Relaxed structures from a DFT study of Re on Zr's site in Pb2ZrTiO6 (R3m)

They can include metastable forms and reference structures, such as a clean host or a free molecule. Learned potentials proposed many of the starting structures, and made any amorphous part.

A periodic cell (O36Pb12ReTi6Zr5, charge -3), relaxed in r2SCAN with forces of up to 0.17 eV/Å left:
60
Lattice="5.7339 -6.621 -4.7477 -2.867 8.2762 -4.7477 5.7339 6.621 4.7477" pbc="T T T"
O 4.249 2.472 -7.553
Ti 2.973 1.716 -6.335
O 5.704 -1.633 -5.301
O 4.323 0.805 -5.296
O 2.885 3.302 -5.274
O 1.445 5.731 -5.3
O 4.284 5.771 -5.273
O 7.209 5.806 -5.286
Pb 5.721 3.333 -4.759
Zr 5.732 -0.008 -3.907
Zr 8.588 4.943 -3.892
Zr 2.848 4.954 -3.89
O 7.215 -0.937 -2.864
O 7.082 4.068 -2.882
O 2.868 6.713 -2.883
O 8.692 6.711 -2.89
O 7.25 9.013 -2.88
O 4.213 9.056 -2.907
O 4.203 -0.854 -2.838
O 5.673 1.724 -2.842
O 4.342 4.044 -2.825
O 1.385 4.07 -2.804
O 1.459 9.072 -2.787
Pb -0.051 6.628 -2.466
Pb 5.83 -3.325 -2.437
Pb 8.619 1.632 -2.393
Pb 5.736 6.707 -2.371
Pb 2.917 1.666 -2.325
Ti 8.625 -1.78 -1.612
Ti 2.736 8.325 -1.631
Ti 2.889 -1.617 -1.483
Ti 0.061 3.295 -1.477
Ti 5.695 3.285 -1.472
O 8.53 0 -0.573
O 7.194 2.446 -0.578
O 10.02 2.435 -0.582
O 4.342 7.429 -0.574
O 7.203 7.391 -0.566
O 2.919 9.941 -0.561
O 4.288 12.378 -0.567
O 5.754 4.968 -0.526
O 1.455 7.397 -0.517
O 2.873 -0.076 -0.425
O 1.385 2.52 -0.425
O 4.366 2.499 -0.435
Pb 5.887 -0.031 -0.104
Pb 2.899 5.01 -0.057
Pb 0.065 -0.024 -0.044
Pb 8.556 5.026 -0.029
Pb 5.664 9.939 -0.027
Re 2.881 1.649 0.768
Zr 8.633 1.66 0.836
Zr 5.743 6.656 0.833
O 8.567 3.396 1.864
O 4.206 5.763 1.864
O 7.242 5.769 1.914
O 5.773 8.37 1.908
O 4.407 10.721 1.858
O 2.87 3.341 1.95
Pb 5.788 3.298 2.316

A periodic cell (O78Pb26ReTi13Zr12, charge -3), relaxed in r2SCAN:
130
Lattice="11.4679 -3.3105 4.7477 8.6009 1.6552 -9.4954 2.867 8.2762 9.4954" pbc="T T T"
O 9.958 2.431 -7.629
Ti 8.604 1.654 -6.263
O 7.174 0.842 -5.315
O 10.039 0.844 -5.322
O 12.89 0.842 -5.329
O 15.782 0.809 -5.313
O 8.604 3.322 -5.336
Pb 11.523 3.294 -4.775
Zr 11.48 0.012 -3.896
Zr 17.206 0.001 -3.887
Zr 8.623 4.968 -3.887
O 12.986 -0.878 -2.888
O 15.675 -0.861 -2.877
O 18.738 -0.857 -2.878
O 17.228 1.761 -2.894
O 7.127 4.073 -2.857
O 12.818 4.093 -2.89
O 5.807 1.736 -2.849
O 11.448 1.742 -2.845
O 10.095 4.064 -2.845
Pb 14.329 1.677 -2.439
Pb 11.494 6.611 -2.428
Pb 8.616 1.656 -2.332
Ti 14.345 -1.657 -1.515
Ti 5.768 3.295 -1.496
Ti 11.452 3.307 -1.487
Ti 17.217 3.306 -1.522
O 2.884 0.004 -0.581
O 14.33 0.004 -0.587
O 4.271 2.483 -0.575
O 12.961 2.487 -0.581
O 15.799 2.455 -0.592
O 18.651 2.48 -0.585
O 11.495 5.022 -0.582
O 17.19 4.953 -0.584
O 10.043 7.454 -0.589
O 12.906 7.475 -0.581
O 8.606 -0.083 -0.428
O 7.101 2.53 -0.429
O 10.128 2.533 -0.424
Pb 11.427 0.041 -0.043
Pb 17.22 -0.023 -0.008
Pb 5.797 0.058 -0.038
Pb 8.609 4.902 -0.038
Pb 14.325 4.976 -0.035
Re 8.613 1.663 0.728
Zr 2.862 1.68 0.837
Zr 14.352 1.666 0.851
Zr 11.486 6.641 0.859
O 11.471 -1.547 1.839
O 4.387 0.781 1.846
O 7.255 5.749 1.848
O 9.954 5.758 1.845
O 7.126 0.816 1.922
O 10.081 0.815 1.931
O 12.827 0.787 1.851
O 15.862 0.764 1.855
O 2.854 3.419 1.861
O 8.612 3.366 1.931
O 14.369 3.414 1.862
O 20.081 3.408 1.858
O 12.987 5.737 1.858
O 18.728 5.739 1.855
O 15.675 5.769 1.859
O 11.45 8.388 1.876
Pb 14.28 -1.588 2.328
Pb 8.601 -1.543 2.285
Pb 5.856 3.257 2.275
Pb 11.397 3.268 2.285
Pb 17.207 3.299 2.32
Pb 8.614 8.197 2.326
Pb 14.413 8.347 2.324
Ti 11.382 0.055 3.144
Ti 5.82 0.058 3.15
Ti 8.615 4.877 3.152
Ti 14.329 4.978 3.233
Ti 20.08 4.981 3.242
O 10.024 -0.853 4.179
O 12.897 -0.846 4.162
O 5.724 1.684 4.182
O 11.497 1.679 4.187
O 17.203 1.707 4.159
O 4.308 4.139 4.17
O 12.919 4.143 4.169
O 18.644 4.142 4.156
O 7.152 4.152 4.187
O 10.075 4.153 4.183
O 15.785 4.176 4.157
O 8.621 6.643 4.165
O 14.318 6.63 4.172
O 20.072 6.618 4.171
Pb 11.473 -3.244 4.705
Pb 14.309 1.637 4.698
Pb 8.612 1.658 4.687
Pb 5.782 6.596 4.708
Pb 11.453 6.607 4.727
Pb 17.213 6.665 4.709
Zr 5.745 3.313 5.607
Zr 11.48 3.315 5.606
Zr 17.193 3.314 5.598
Zr 8.608 8.263 5.607
O 7.255 2.418 6.612
O 9.955 2.445 6.614
O 13 2.446 6.624
O 15.685 2.439 6.606
O 5.716 5.07 6.617
O 11.495 5.075 6.605
O 17.23 5.072 6.616
O 4.413 7.418 6.613
O 7.108 7.373 6.616
O 10.131 7.43 6.648
O 12.818 7.455 6.65
Pb 11.488 -0.002 7.051
Pb 8.635 4.978 7.061
Pb 14.315 4.968 7.062
Ti 14.367 1.65 7.981
Ti 5.746 6.638 7.982
Ti 11.482 6.658 8.005
O 12.92 0.819 8.914
O 14.367 3.307 8.914
O 7.171 5.785 8.906
O 10.012 5.752 8.908
O 12.94 5.759 8.916
O 15.771 5.797 8.902
O 18.646 5.815 8.934
Pb 11.484 3.334 9.464
Zr 8.612 4.966 10.349
Zr 14.349 4.963 10.35
O 8.611 6.724 11.345
O 12.829 4.086 11.354

A periodic cell (O36Pb12ReTi6Zr5, charge -3), relaxed in r2SCAN with forces of up to 0.18 eV/Å left:
60
Lattice="5.7339 -6.621 -4.7477 -2.867 8.2762 -4.7477 5.7339 6.621 4.7477" pbc="T T T"
O 4.261 2.438 -7.591
Ti 2.963 1.716 -6.351
O 5.666 -1.614 -5.307
O 4.301 0.822 -5.304
O 2.884 3.313 -5.308
O 1.433 5.699 -5.315
O 4.291 5.769 -5.295
O 7.188 5.782 -5.326
Pb 0.01 3.324 -4.783
Pb 5.74 3.357 -4.782
Zr 5.721 0.006 -3.912
Zr 2.864 4.957 -3.901
Zr 8.608 4.956 -3.917
O 7.23 -0.91 -2.894
O 7.087 4.07 -2.916
O 2.832 6.713 -2.901
O 8.635 6.717 -2.913
O 1.469 9.041 -2.85
O 4.201 9.053 -2.921
O 7.268 9.061 -2.917
O 4.219 -0.853 -2.823
O 5.669 1.739 -2.848
O 1.384 4.048 -2.832
O 4.355 4.071 -2.835
Pb 5.794 -3.327 -2.462
Pb -0.015 6.755 -2.486
Pb 8.625 1.661 -2.42
Pb 5.758 6.679 -2.398
Pb 2.859 1.647 -2.302
Ti 8.6 -1.749 -1.615
Ti 2.775 8.315 -1.607
Ti 2.872 -1.653 -1.505
Ti 0.03 3.329 -1.484
Ti 5.706 3.302 -1.497
O 8.617 -0.004 -0.606
O 7.203 2.457 -0.607
O 9.989 2.475 -0.604
O 5.794 5.006 -0.576
O 4.311 7.444 -0.592
O 7.164 7.465 -0.594
O 2.845 9.932 -0.59
O 4.269 12.348 -0.609
O 1.423 7.428 -0.549
O 2.869 -0.141 -0.412
O 4.394 2.545 -0.428
O 1.331 2.564 -0.409
Pb 5.713 0.02 -0.056
Pb 2.878 4.947 -0.052
Pb 8.588 4.987 -0.043
Re 2.864 1.65 0.706
Zr 8.602 1.643 0.807
Zr 5.748 6.651 0.82
O 8.592 3.403 1.817
O 4.229 5.724 1.826
O 4.386 10.684 1.825
O 2.856 3.355 1.898
O 7.26 5.794 1.894
O 5.776 8.354 1.915
Pb 5.702 3.294 2.291
Pb 5.741 6.622 4.675

A periodic cell (O78Pb26ReTi13Zr12, charge -3), relaxed in r2SCAN:
130
Lattice="11.4679 -3.3105 4.7477 8.6009 1.6552 -9.4954 2.867 8.2762 9.4954" pbc="T T T"
O 9.946 2.438 -7.614
Ti 8.594 1.661 -6.248
O 7.163 0.839 -5.308
O 10.029 0.846 -5.311
O 15.767 0.814 -5.304
O 12.88 0.85 -5.318
O 8.595 3.326 -5.323
Pb 11.504 3.296 -4.759
Zr 11.468 0.018 -3.879
Zr 17.195 0.005 -3.878
Zr 8.61 4.969 -3.869
O 12.977 -0.871 -2.874
O 15.669 -0.864 -2.87
O 18.724 -0.857 -2.868
O 17.214 1.763 -2.881
O 12.814 4.097 -2.886
O 5.786 1.737 -2.835
O 11.441 1.745 -2.828
O 7.113 4.077 -2.84
O 10.09 4.073 -2.832
Pb 14.328 1.678 -2.433
Pb 11.478 6.627 -2.42
Pb 8.591 1.66 -2.287
Ti 14.334 -1.65 -1.502
Ti 5.743 3.312 -1.483
Ti 11.452 3.319 -1.475
Ti 17.205 3.308 -1.512
O 2.875 0.016 -0.575
O 14.332 0.008 -0.577
O 4.234 2.502 -0.573
O 12.966 2.499 -0.576
O 15.79 2.461 -0.579
O 18.641 2.485 -0.57
O 11.503 5.037 -0.576
O 17.173 4.956 -0.573
O 10.038 7.465 -0.577
O 12.898 7.49 -0.569
O 8.597 -0.11 -0.403
O 7.061 2.556 -0.402
O 10.138 2.557 -0.398
Pb 17.205 -0.015 0
Pb 5.783 0.062 -0.024
Pb 11.386 0.059 -0.017
Pb 8.601 4.894 -0.023
Pb 14.321 4.98 -0.024
Re 8.596 1.667 0.72
Zr 2.845 1.684 0.849
Zr 14.334 1.671 0.862
Zr 11.476 6.644 0.871
O 4.378 0.796 1.849
O 11.455 -1.546 1.852
O 7.116 0.808 1.92
O 10.069 0.808 1.925
O 12.813 0.793 1.861
O 15.849 0.77 1.857
O 2.845 3.423 1.871
O 8.601 3.378 1.923
O 14.36 3.419 1.872
O 20.072 3.408 1.873
O 12.982 5.75 1.868
O 18.716 5.736 1.865
O 7.247 5.755 1.856
O 9.949 5.756 1.854
O 15.669 5.771 1.874
O 11.447 8.394 1.885
Pb 14.277 -1.591 2.338
Pb 8.592 -1.49 2.273
Pb 5.844 3.262 2.278
Pb 11.367 3.267 2.286
Pb 17.198 3.322 2.327
Pb 8.603 8.216 2.338
Pb 14.398 8.333 2.341
Ti 5.802 0.058 3.167
Ti 11.385 0.051 3.173
Ti 8.605 4.891 3.17
Ti 14.316 4.981 3.242
Ti 20.071 4.991 3.25
O 10.009 -0.84 4.188
O 12.871 -0.839 4.172
O 5.722 1.687 4.186
O 11.473 1.681 4.192
O 17.168 1.723 4.165
O 4.302 4.141 4.176
O 10.058 4.147 4.19
O 12.905 4.147 4.177
O 7.148 4.152 4.192
O 15.769 4.185 4.172
O 18.629 4.154 4.165
O 8.611 6.642 4.175
O 14.305 6.637 4.184
O 20.066 6.618 4.187
Pb 11.46 -3.258 4.719
Pb 14.315 1.644 4.71
Pb 8.604 1.67 4.697
Pb 5.767 6.611 4.715
Pb 11.449 6.62 4.739
Pb 17.203 6.668 4.718
Zr 5.737 3.321 5.612
Zr 11.472 3.317 5.612
Zr 17.189 3.323 5.609
Zr 8.604 8.269 5.621
O 7.245 2.426 6.621
O 9.948 2.449 6.625
O 12.987 2.448 6.635
O 15.673 2.447 6.611
O 5.714 5.075 6.628
O 11.479 5.077 6.61
O 17.217 5.079 6.626
O 4.402 7.414 6.62
O 7.095 7.386 6.621
O 10.123 7.437 6.664
O 12.812 7.45 6.661
Pb 11.471 0.007 7.064
Pb 8.619 4.973 7.067
Pb 14.321 4.97 7.074
Ti 14.355 1.655 7.992
Ti 5.736 6.643 7.991
Ti 11.472 6.645 8.019
O 12.911 0.821 8.927
O 14.362 3.306 8.925
O 10.004 5.736 8.916
O 12.934 5.742 8.922
O 7.166 5.797 8.915
O 15.768 5.793 8.914
O 18.64 5.816 8.941
Pb 11.476 3.333 9.474
Zr 8.601 4.97 10.361
Zr 14.339 4.969 10.363
O 12.823 4.081 11.363
O 8.594 6.73 11.351

A periodic cell (O36Pb12ReTi6Zr5, charge -3), relaxed in r2SCAN with forces of up to 0.18 eV/Å left:
60
Lattice="5.7339 -6.621 -4.7477 -2.867 8.2762 -4.7477 5.7339 6.621 4.7477" pbc="T T T"
O 4.259 2.48 -7.567
Ti 2.996 1.736 -6.367
O 4.328 0.884 -5.271
O 2.771 3.328 -5.302
O 1.483 5.793 -5.284
O 7.251 5.867 -5.323
O 5.57 -1.648 -5.208
O 4.363 5.718 -5.229
Pb 2.931 -1.649 -4.782
Pb 0.125 3.299 -4.763
Pb 5.783 3.357 -4.793
Zr 5.717 0.018 -3.889
Zr 2.897 4.97 -3.883
Zr 8.674 4.953 -3.913
O 3.037 -3.21 -2.915
O 7.231 -0.916 -2.859
O 7.004 4.254 -2.918
O 2.872 6.715 -2.851
O 8.58 6.713 -2.89
O 1.41 8.925 -2.87
O 7.252 9.058 -2.908
O 4.198 -0.765 -2.776
O 0.155 1.709 -2.804
O 5.842 1.771 -2.844
O 4.288 3.965 -2.807
O 1.35 4.105 -2.824
O 4.134 9.152 -2.849
Pb 5.642 -3.343 -2.474
Pb 5.984 6.55 -2.46
Pb 0.074 6.887 -2.515
Pb 8.617 1.64 -2.404
Pb 2.787 1.702 -2.3
Ti 8.568 -1.773 -1.61
Ti 2.851 -1.626 -1.482
Ti 0.023 3.342 -1.453
Ti 5.7 3.286 -1.49
Ti 2.867 8.276 -1.513
O 8.649 0 -0.559
O 10.044 2.385 -0.575
O 7.267 2.564 -0.581
O 5.695 5.011 -0.582
O 1.454 7.346 -0.551
O 7.168 7.428 -0.577
O 2.67 9.923 -0.563
O 4.328 12.258 -0.585
O 4.268 7.532 -0.49
O 2.804 -0.121 -0.392
O 4.426 2.485 -0.409
O 1.359 2.637 -0.399
Pb 11.261 -0.011 -0.169
Pb 5.589 0.009 -0.004
Pb 2.874 4.969 -0.039
Re 2.832 1.666 0.714
Zr 8.55 1.639 0.843
Zr 5.778 6.63 0.821
O 4.223 5.76 1.844
O 2.913 3.349 1.928
O 7.226 5.698 1.911
O 4.325 10.579 1.868
Pb 5.61 3.297 2.283

A periodic cell (O36Pb12ReTi6Zr5, charge -2, atomic moments summing to 1 μB), relaxed in r2SCAN with forces of up to 0.19 eV/Å left:
60
Lattice="5.7339 -6.621 -4.7477 -2.867 8.2762 -4.7477 5.7339 6.621 4.7477" pbc="T T T"
O 4.289 2.455 -7.55
Ti 2.954 1.702 -6.346
O 5.722 -1.657 -5.297
O 4.308 0.774 -5.294
O 2.933 3.292 -5.298
O 4.358 5.734 -5.274
O 1.476 5.753 -5.315
O 7.277 5.819 -5.313
Pb 2.926 -1.645 -4.785
Pb 5.656 3.307 -4.812
Zr 5.766 -0.014 -3.91
Zr 8.553 4.91 -3.893
Zr 2.846 4.987 -3.909
O 4.232 -0.907 -2.856
O 5.608 1.716 -2.855
O 7.079 4.037 -2.869
O 2.871 6.701 -2.863
O 8.729 6.703 -2.903
O 4.269 8.978 -2.894
O 7.264 9.004 -2.899
O 7.253 -0.907 -2.846
O 1.412 4.009 -2.842
O 4.318 4.013 -2.84
O 1.507 9.091 -2.799
Pb 5.808 -3.304 -2.464
Pb 2.993 1.785 -2.468
Pb -0.184 6.538 -2.506
Pb 8.681 1.578 -2.407
Pb 5.679 6.765 -2.435
Ti 8.625 -1.776 -1.622
Ti 2.746 8.318 -1.605
Ti 2.891 -1.601 -1.495
Ti 0.093 3.27 -1.484
Ti 5.726 3.296 -1.492
O 8.724 -0.015 -0.599
O 7.158 2.372 -0.581
O 10.017 2.491 -0.576
O 4.306 7.334 -0.575
O 7.182 7.419 -0.586
O 2.993 9.932 -0.553
O 4.356 12.383 -0.556
O 2.923 -0.024 -0.456
O 4.33 2.44 -0.474
O 1.412 2.468 -0.46
O 5.738 4.917 -0.537
O 1.476 7.433 -0.483
Pb 5.716 0.063 -0.072
Pb 2.98 5.143 -0.138
Pb 5.641 9.989 -0.057
Re 2.871 1.648 0.788
Zr 8.62 1.647 0.821
Zr 5.806 6.651 0.816
O 4.251 5.707 1.829
O 2.89 3.316 1.945
O 8.606 3.377 1.86
O 7.252 5.727 1.904
O 5.684 8.354 1.9
O 4.444 10.79 1.853
Pb 5.79 3.37 2.298
Pb 5.665 6.551 4.636

A periodic cell (O78Pb26ReTi13Zr12, charge -2, atomic moments summing to 1 μB), relaxed in r2SCAN:
130
Lattice="11.4679 -3.3105 4.7477 8.6009 1.6552 -9.4954 2.867 8.2762 9.4954" pbc="T T T"
O 9.951 2.44 -7.632
Ti 8.59 1.677 -6.268
O 15.762 0.82 -5.314
O 7.163 0.858 -5.321
O 10.027 0.862 -5.324
O 12.888 0.861 -5.336
O 8.595 3.335 -5.337
Pb 11.49 3.316 -4.791
Zr 11.467 0.026 -3.898
Zr 17.191 0.026 -3.886
Zr 8.601 4.996 -3.899
O 12.975 -0.853 -2.882
O 15.67 -0.851 -2.878
O 18.727 -0.841 -2.883
O 5.782 1.758 -2.867
O 11.429 1.765 -2.865
O 17.204 1.782 -2.887
O 7.113 4.084 -2.869
O 10.072 4.067 -2.866
O 12.807 4.095 -2.89
Pb 8.6 1.714 -2.439
Pb 14.323 1.685 -2.442
Pb 11.476 6.661 -2.44
Ti 14.33 -1.639 -1.517
Ti 5.761 3.31 -1.508
Ti 11.431 3.33 -1.505
Ti 17.201 3.336 -1.526
O 2.871 0.012 -0.579
O 14.344 0.02 -0.585
O 4.276 2.489 -0.578
O 12.916 2.481 -0.583
O 15.771 2.501 -0.593
O 18.631 2.501 -0.59
O 11.46 4.998 -0.592
O 17.193 4.994 -0.59
O 10.023 7.449 -0.593
O 12.891 7.464 -0.596
O 8.618 0.016 -0.473
O 7.126 2.524 -0.467
O 10.054 2.493 -0.475
Pb 5.755 0.08 -0.05
Pb 8.583 4.971 -0.053
Pb 17.185 0.004 -0.026
Pb 11.4 0.061 -0.046
Pb 14.326 4.992 -0.038
Re 8.593 1.685 0.75
Zr 2.851 1.7 0.837
Zr 14.327 1.687 0.85
Zr 11.471 6.657 0.858
O 4.378 0.799 1.845
O 7.245 5.77 1.847
O 9.942 5.75 1.837
O 11.465 -1.53 1.858
O 7.136 0.827 1.904
O 10.077 0.841 1.928
O 12.826 0.794 1.864
O 15.849 0.792 1.854
O 2.846 3.436 1.862
O 8.62 3.377 1.902
O 14.363 3.438 1.855
O 20.062 3.43 1.851
O 12.974 5.753 1.852
O 15.67 5.799 1.853
O 18.728 5.781 1.852
O 11.442 8.394 1.87
Pb 14.263 -1.551 2.324
Pb 8.572 -1.545 2.294
Pb 5.808 3.306 2.27
Pb 11.374 3.299 2.289
Pb 17.18 3.304 2.313
Pb 8.591 8.242 2.316
Pb 14.378 8.36 2.315
Ti 5.785 0.07 3.165
Ti 11.379 0.073 3.158
Ti 8.595 4.921 3.167
Ti 14.314 4.997 3.229
Ti 20.064 4.997 3.235
O 10.015 -0.825 4.187
O 12.884 -0.827 4.171
O 5.728 1.695 4.159
O 11.49 1.701 4.193
O 17.203 1.711 4.158
O 4.3 4.154 4.162
O 7.155 4.152 4.161
O 10.064 4.181 4.183
O 12.909 4.166 4.169
O 15.771 4.186 4.151
O 18.636 4.154 4.154
O 8.622 6.646 4.156
O 20.07 6.636 4.169
O 14.314 6.652 4.165
Pb 11.458 -3.217 4.7
Pb 8.599 1.676 4.681
Pb 14.286 1.66 4.693
Pb 5.746 6.635 4.704
Pb 11.435 6.625 4.709
Pb 17.203 6.68 4.707
Zr 5.725 3.332 5.607
Zr 11.463 3.34 5.607
Zr 17.177 3.334 5.595
Zr 8.593 8.285 5.601
O 7.246 2.45 6.604
O 9.945 2.463 6.612
O 12.99 2.467 6.62
O 15.675 2.453 6.606
O 5.718 5.081 6.606
O 11.491 5.101 6.618
O 17.216 5.091 6.608
O 4.394 7.423 6.608
O 7.092 7.389 6.607
O 10.122 7.45 6.632
O 12.805 7.464 6.636
Pb 11.466 0.024 7.041
Pb 8.611 5.005 7.052
Pb 14.294 4.99 7.063
Ti 14.347 1.673 7.977
Ti 5.733 6.659 7.979
Ti 11.463 6.69 7.989
O 12.905 0.838 8.911
O 14.344 3.328 8.914
O 7.17 5.818 8.902
O 10.023 5.813 8.903
O 12.93 5.813 8.922
O 15.77 5.806 8.908
O 18.637 5.819 8.922
Pb 11.477 3.358 9.457
Zr 8.599 4.993 10.35
Zr 14.332 4.995 10.351
O 8.62 6.759 11.338
O 12.828 4.092 11.355

A periodic cell (O36Pb12ReTi6Zr5, charge -2, atomic moments summing to 1 μB), relaxed in r2SCAN with forces of up to 0.20 eV/Å left:
60
Lattice="5.7339 -6.621 -4.7477 -2.867 8.2762 -4.7477 5.7339 6.621 4.7477" pbc="T T T"
O 4.235 2.521 -7.567
Ti 2.99 1.708 -6.344
O 5.732 -1.642 -5.324
O 4.302 0.824 -5.297
O 2.832 3.334 -5.298
O 1.389 5.776 -5.283
O 4.29 5.815 -5.295
O 7.174 5.796 -5.322
Pb 0.092 3.373 -4.81
Pb 5.819 3.357 -4.806
Zr 5.747 0.004 -3.928
Zr 2.91 4.976 -3.92
Zr 8.64 4.982 -3.905
O 7.249 -0.903 -2.89
O 4.196 -0.797 -2.855
O 5.682 1.745 -2.876
O 1.363 4.138 -2.854
O 7.119 4.063 -2.909
O 2.781 6.736 -2.899
O 8.612 6.747 -2.909
O 4.229 9.043 -2.915
O 1.466 9.073 -2.851
O 7.25 9.057 -2.905
O 4.375 4.1 -2.837
Pb 5.957 -3.354 -2.508
Pb 2.936 1.57 -2.471
Pb 0.123 6.627 -2.49
Pb 8.612 1.754 -2.434
Pb 5.8 6.734 -2.422
Ti 8.627 -1.671 -1.58
Ti 2.81 8.349 -1.607
Ti 2.906 -1.63 -1.515
Ti 0.073 3.307 -1.507
Ti 5.69 3.311 -1.508
O 8.608 0.006 -0.59
O 7.194 2.451 -0.608
O 10.035 2.464 -0.602
O 1.445 7.417 -0.554
O 4.296 7.42 -0.595
O 7.174 7.447 -0.589
O 2.836 9.952 -0.59
O 4.262 12.423 -0.597
O 2.866 0.009 -0.498
O 1.413 2.499 -0.465
O 4.353 2.491 -0.484
O 5.788 4.974 -0.548
Pb 5.779 0.039 -0.077
Pb 2.92 5.045 -0.079
Pb 8.562 5.03 -0.066
Re 2.884 1.673 0.758
Zr 8.621 1.694 0.828
Zr 5.742 6.684 0.808
O 8.547 3.442 1.839
O 4.253 5.731 1.848
O 4.394 10.704 1.847
O 2.817 3.366 1.903
O 7.261 5.819 1.875
O 5.802 8.4 1.877
Pb 5.743 3.381 2.285
Pb 5.741 6.636 4.662

A periodic cell (O78Pb26ReTi13Zr12, charge -2, atomic moments summing to 1 μB), relaxed in r2SCAN:
130
Lattice="11.4679 -3.3105 4.7477 8.6009 1.6552 -9.4954 2.867 8.2762 9.4954" pbc="T T T"
O 9.977 2.424 -7.621
Ti 8.622 1.66 -6.256
O 7.198 0.837 -5.306
O 12.919 0.85 -5.323
O 15.794 0.808 -5.304
O 10.053 0.851 -5.303
O 8.622 3.321 -5.325
Pb 11.528 3.294 -4.78
Zr 11.504 0.007 -3.883
Zr 17.224 0.014 -3.872
Zr 8.633 4.969 -3.878
O 13.011 -0.866 -2.864
O 15.71 -0.878 -2.866
O 18.749 -0.876 -2.872
O 5.831 1.74 -2.852
O 17.25 1.768 -2.875
O 7.134 4.078 -2.853
O 10.115 4.059 -2.85
O 12.845 4.067 -2.878
O 11.468 1.75 -2.849
Pb 8.605 1.627 -2.453
Pb 14.343 1.685 -2.422
Pb 11.493 6.622 -2.422
Ti 14.358 -1.651 -1.5
Ti 5.795 3.29 -1.499
Ti 11.454 3.301 -1.492
Ti 17.231 3.318 -1.502
O 2.892 -0.009 -0.564
O 14.382 0.001 -0.57
O 4.314 2.459 -0.563
O 12.949 2.46 -0.566
O 15.814 2.468 -0.575
O 18.668 2.495 -0.571
O 11.491 4.977 -0.582
O 17.216 4.98 -0.577
O 10.057 7.443 -0.581
O 12.925 7.44 -0.579
O 8.655 -0.002 -0.46
O 7.163 2.502 -0.455
O 10.088 2.469 -0.457
Pb 11.427 0.042 -0.035
Pb 17.212 -0.006 -0.017
Pb 5.783 0.063 -0.045
Pb 8.609 4.93 -0.037
Pb 14.35 4.977 -0.017
Re 8.629 1.662 0.758
Zr 2.884 1.685 0.851
Zr 14.355 1.668 0.871
Zr 11.494 6.636 0.873
O 9.973 5.719 1.849
O 11.49 -1.545 1.868
O 4.403 0.779 1.859
O 7.161 0.818 1.911
O 10.111 0.828 1.946
O 12.857 0.776 1.885
O 15.876 0.757 1.872
O 2.867 3.424 1.877
O 8.64 3.36 1.903
O 14.409 3.419 1.875
O 20.104 3.412 1.865
O 12.999 5.726 1.864
O 18.746 5.746 1.865
O 7.276 5.752 1.864
O 15.693 5.796 1.873
O 11.472 8.369 1.89
Pb 8.634 -1.563 2.315
Pb 14.295 -1.572 2.339
Pb 5.913 3.249 2.266
Pb 11.381 3.286 2.3
Pb 17.209 3.293 2.332
Pb 8.615 8.255 2.323
Pb 14.416 8.349 2.326
Ti 5.818 0.046 3.175
Ti 11.415 0.063 3.167
Ti 8.626 4.925 3.194
Ti 14.343 4.977 3.249
Ti 20.091 4.98 3.252
O 10.047 -0.854 4.192
O 12.916 -0.841 4.179
O 5.751 1.679 4.16
O 11.516 1.679 4.215
O 17.232 1.689 4.176
O 4.324 4.148 4.193
O 7.193 4.124 4.166
O 12.937 4.148 4.182
O 18.66 4.144 4.171
O 10.087 4.157 4.188
O 15.801 4.174 4.172
O 8.66 6.622 4.17
O 14.328 6.634 4.186
O 20.089 6.618 4.18
Pb 11.492 -3.237 4.713
Pb 8.648 1.665 4.707
Pb 14.32 1.651 4.713
Pb 5.754 6.616 4.727
Pb 11.48 6.627 4.72
Pb 17.243 6.652 4.726
Zr 5.758 3.309 5.615
Zr 11.496 3.33 5.622
Zr 17.21 3.31 5.614
Zr 8.615 8.266 5.612
O 7.276 2.425 6.618
O 15.697 2.446 6.623
O 9.971 2.459 6.626
O 13.016 2.462 6.636
O 5.761 5.061 6.615
O 11.524 5.1 6.626
O 17.246 5.071 6.623
O 4.423 7.404 6.619
O 7.123 7.379 6.628
O 10.158 7.459 6.65
O 12.824 7.473 6.65
Pb 11.514 0.022 7.057
Pb 14.343 4.939 7.075
Pb 8.62 4.974 7.067
Ti 14.392 1.645 7.995
Ti 5.758 6.638 7.996
Ti 11.492 6.661 7.999
O 12.932 0.824 8.922
O 14.381 3.315 8.925
O 7.196 5.797 8.915
O 10.048 5.803 8.916
O 12.967 5.8 8.93
O 15.809 5.783 8.924
O 18.674 5.807 8.933
Pb 11.505 3.327 9.477
Zr 8.631 4.979 10.368
Zr 14.357 4.98 10.365
O 12.846 4.088 11.367
O 8.641 6.744 11.356

A periodic cell (O36Pb12ReTi6Zr5, charge -2, atomic moments summing to 1 μB), relaxed in r2SCAN with forces of up to 0.26 eV/Å left:
60
Lattice="5.7339 -6.621 -4.7477 -2.867 8.2762 -4.7477 5.7339 6.621 4.7477" pbc="T T T"
O 4.235 2.448 -7.547
Ti 2.971 1.704 -6.318
O 5.738 -1.675 -5.278
O 4.267 0.785 -5.267
O 2.781 3.3 -5.26
O 7.133 5.749 -5.294
O 4.281 5.771 -5.265
O 1.381 5.757 -5.25
Pb 2.878 -1.63 -4.771
Pb 0.177 3.284 -4.824
Pb 5.872 3.367 -4.833
Zr 5.726 0.004 -3.903
Zr 2.899 4.982 -3.894
Zr 8.681 4.95 -3.891
O 7.211 -0.948 -2.857
O 1.389 4.015 -2.853
O 7.071 4.097 -2.907
O 8.514 6.707 -2.873
O 1.414 8.976 -2.865
O 7.228 9.032 -2.872
O 4.161 9.07 -2.875
O 4.215 -0.895 -2.841
O 5.68 1.723 -2.839
O 4.313 4.017 -2.812
O 2.759 6.707 -2.832
Pb 5.934 -3.265 -2.489
Pb 2.905 1.754 -2.483
Pb 0.16 6.805 -2.504
Pb 8.649 1.729 -2.409
Pb 5.952 6.604 -2.444
Ti 8.627 -1.685 -1.531
Ti 2.897 -1.63 -1.497
Ti 0.042 3.322 -1.496
Ti 5.689 3.279 -1.5
Ti 2.889 8.277 -1.52
O 8.618 -0.031 -0.557
O 7.182 2.434 -0.588
O 10.013 2.438 -0.554
O 5.757 4.966 -0.561
O 7.129 7.455 -0.551
O 2.77 9.928 -0.571
O 4.23 12.418 -0.57
O 2.851 -0.031 -0.474
O 1.398 2.485 -0.468
O 4.333 2.467 -0.464
O 1.415 7.438 -0.525
O 4.261 7.455 -0.529
Pb 5.686 0.069 -0.027
Pb 2.871 4.933 -0.015
Re 2.842 1.638 0.761
Zr 5.74 6.624 0.846
Zr 8.603 1.652 0.858
O 2.768 3.34 1.904
O 8.511 3.389 1.879
O 4.221 5.697 1.875
O 7.24 5.744 1.889
O 5.764 8.337 1.915
O 4.355 10.637 1.897
Pb 5.796 3.329 2.3
Pb 5.73 6.643 4.674
